- NbP (space group I41md), neutral Li interstitial, 36-atom cell: WC calculated energy gap between occupied and unoccupied states 0.000 eV
- GeSiN2O (space group P21), (100) surface plane, 9.6 Å thick: GGA-PBE CBM depth below vacuum 3.98 eV
- HfZr3CN3 (space group P3m1), P_C, substituted fraction x = 1/4: rSCAN density of states N(E) averaged over approximately EF ± 0.4 eV 0.256 states/eV per atom
- SnSi5Ge5C (space group Cm): GGA-PBEsol SnSi5Ge6–SnSi5C6 mixing energy (Cm endmembers as reference) 91.63 meV/atom
- MgZnO2 (space group R-3m), neutral F_i, simulation box of 28 atoms: vdW-DF-cx calculated largest gap near EF 1.308 eV, calculated energy gap between occupied and unoccupied states 1.020 eV; vs lab value: MgZnO2 (alloy, P63mc): band gap 4.5 eV (film)
- MgGeO3 (space group C2/m), (100) surface plane, 6.2 Å thick: HSE06 hybrid DFT calculated band gap Eg 5.39 eV; vs lab value: bulk MgGeO3 (Pbca): optical gap 5.68 eV (polycrystal, 295 K, diffuse reflectance)
- W3MoSTe7 (space group Pm), sheet, 2 layers: GGA-PBEsol density of states N(E) averaged over approximately EF ± 0.2 eV 0.261 states/eV per atom
- C (space group Fd-3m), (111) surface, 14.4 Å film, hydrogen-capped: r2SCAN meta-GGA ionization potential (IP) 3.54 eV
- Ga2Te5 (space group I4/m), Sn_Ga, substituted fraction x = 1/8: SevenNet-0 (machine-learned potential) energy of substitution 0.42 eV
- LaYTa2O8 (space group C2): MACE-MPA-0 (machine-learned potential) ΘD (elastic) 402.5 K
- BaTaS3 (space group P63/mmc): GGA-PBE (remark: doubtful) density of states N(E) averaged over approximately EF ± 0.4 eV 0.270 states/eV per atom
- TiSiO4 (space group Pmn21), (100) surface plane, 4.2 Å thick: GGA-PBEsol surface formation energy 2.06 J/m2